[an optimally tuned hybrid with spin-orbit coupling] α-germanium monoselenide: calculated band gap Eg = 1.37 eV [experiment: band gap 1.2 eV (optical)]
[r²SCAN+D4] P4Se5 (Pna21, orthorhombic): atomic volume = 28.9 Å³ per atom [experiment: volume 26.48 Å³/atom (diffraction)]
[HSE06] Sr2OCN2 (Ibam, orthorhombic): calculated band gap Eg = 4.26 eV
[r²SCAN+rVV10] C7H2N2S2F3 (P-1, triclinic), (01-2) surface: surface energy γ = 0.15 J m⁻²
[r2SCAN] RbSrBO3 (P63/mmc): atomic volume = 15.7 Å³ per atom
[r²SCAN+rVV10] Ba2GeS4 (Pnma): lowest optical phonon frequency ω_opt(Γ) = 26 1/cm, highest Γ-point phonon frequency including LO–TO splitting = 441 1/cm
[r2SCAN] AlTi5Sb2 (I4/mcm, tetragonal): shear modulus = 72 GPa, elastic modulus (E) = 182 GPa
[derived from r²SCAN and from the RPA on formation and cohesion (on r²SCAN's orbitals)] Hf3CeO8 (P-1, triclinic): shift in formation energy E_f on going from DFT to RPA = 0.039 eV atom⁻¹
[r2SCAN] GaZnMn (P63/mmc, hexagonal): maximum local moment m_max = 3.73 μ_B, Js = 0.00 T, magnitude of the spin polarisation of the Fermi-level density of states = 0.00 %, magnetic energy difference ΔE = E_other − EFM (lowest-energy other order) = -44 meV per magnetic atom
[r2SCAN] K3BAs2 (C2/c, monoclinic): bulk modulus = 19 GPa
[r²SCAN+rVV10] Ag4LiF5 (I4, tetragonal), (101) surface (remark: may be polar): surface energy γ = 0.75 J m⁻²
[HSE06] Sr3B2S6 (C2/c, monoclinic): net spin moment = 0.00 μB/atom
[r²SCAN+rVV10] Hf2ZrN4 (Cmcm): formation energy from the elements = -1.93 eV atom⁻¹
[r²SCAN+U] NiZnLa2O6 (R-3, rhombohedral): ρ_calc = 7.19 g/cm^3, energy relative to the most stable decomposition products = 2 meV per atom
[HSE06] Nd3LaO6 (R-3, rhombohedral): elastic modulus E at the HSE06 level = 134 GPa, shear modulus (HSE06) = 51 GPa, bulk modulus (K) = 127.3 GPa
[r2SCAN] Ga6Fe6Hf (Immm, orthorhombic): maximum local moment m_max = 2.53 μ_B, Js = 0.899 T, magnitude of the spin polarisation of the Fermi-level density of states = 42 %, magnetic energy difference ΔE = E_other − EFM (lowest-energy other order) = 28 meV per magnetic atom
[the RPA on the volume (on r²SCAN's orbitals)] InMg2CuS4 (I-42m, tetragonal): RPA equilibrium volume = 21.88 Å³ per atom
[HSE06] Pb3SrS4 (Pm-3m, cubic): calculated band gap Eg = 0.90 eV
[HSE06] AlCoF5 (Immm, orthorhombic): net spin moment = 0.00 μB/atom
[r²SCAN+rVV10] Li2CaI4 (C2/m): atomic volume = 35.7 Å³ per atom
[TASK] Zn2MgTe3 (Cc, monoclinic): TASK-calculated energy separation between the lowest direct gap and the fundamental gap = 0.00 eV
[r2SCAN] Sn2MnO6 (P42/mnm, tetragonal): shear modulus = 107 GPa, elastic modulus (E) = 276 GPa
[HSE06] AlSbO4·H2O (P-1, triclinic): calculated direct gap Eg^dir = 4.08 eV
[r2SCAN] La3SbTe2 (Immm, orthorhombic): net spin moment = 0.00 μB/atom